Computed values

DFT (LDA) run on BN (P-6m2), sheet, 1 layer finished: calculated smallest direct gap = 4.598 eV; vs experiment: BN (hexagonal (h-BN), P63/mmc): smallest direct gap = 6.4 eV (film, 300 K, photocurrent spectroscopy)
SevenNet-l3i5 (machine-learned potential) run on MgZnAl4O8 (F-43m), neutral H interstitial, 28-atom cell, from the pure elements finished: formation energy = 2.7 eV
PET-OMat-S (machine-learned potential) run on W2Cr2PN3 (P3m1, trigonal) finished: elastic Debye temperature = 579.4 K
DFT-PBE run on BaSrZr2O6 (Fm-3m, cubic) finished: volume = 15 Å³ per atom
rev-vdW-DF2 run on Ge2SSe (P2_1/m, monoclinic) finished: formation energy = -0.3 eV per atom
DFT-PBEsol run on Re2RuPtSi2 (Pmn2_1, orthorhombic) finished: density of states within about 0.4 eV of the Fermi level = 0.552 states/eV per atom
PET-OMat-S+D3(BJ) (machine-learned potential) run on Ga2TeSe (P3m1, trigonal), 2D slab, 1 layer thick finished: cleavage energy = 0.3 J/m²
DFT-PBEsol run on WTiO4 (I-4m2), (100) surface, 7.9 Å film (remark: doubtful: it includes the strain energy of another functional's geometry) finished: surface energy = 1.0 J/m²
PET-OMat-S (machine-learned potential) run on In3Al2As2Sb3 (Imm2, orthorhombic) finished: elastic Debye temperature = 234.6 K
PW91 run on Au3NbSe2S2 (Cmm2, orthorhombic) finished: electron effective mass = 0.22 electron masses
DFT-r2SCAN run on NbMo2 (Fmmm, orthorhombic), (100) face, thickness t = 7.9 Å (remark: doubtful: it includes the strain energy of another functional's geometry) finished: surface energy = 3.3 J/m²
PET-MAD-S 1.6 (machine-learned potential) run on Mg3Zn5Te8 (Cm, monoclinic) finished: shear modulus (Hill average) = 17.40 GPa, Young's modulus (Hill average) = 45.84 GPa, highest zone-centre vibration of the computed cell = 270.9 cm⁻¹, energy of mixing from MgTe and ZnTe in the P63mc structure = 12.57 meV/atom
DFT (LDA) run on BiSbTe3 (P2/m, monoclinic), 2D slab, number of layers: 3 (remark: doubtful: it includes the strain energy of another functional's geometry) finished: cleavage energy = 0.4 J/m²
rev-vdW-DF2 run on Mo4Se5S3 (Cm, monoclinic) finished: volume = 20 Å³ per atom
DFT-PBEsol run on MnFe6 (C2/m, monoclinic), (100) face, thickness t = 13.3 Å finished: work function = 3.9 eV
SCAN run on Mg3Zn2O5 (I4/mmm, tetragonal), substitutional indium impurity at the zinc site, 25% In-doped finished: calculated gap between filled and empty levels = 0.000 eV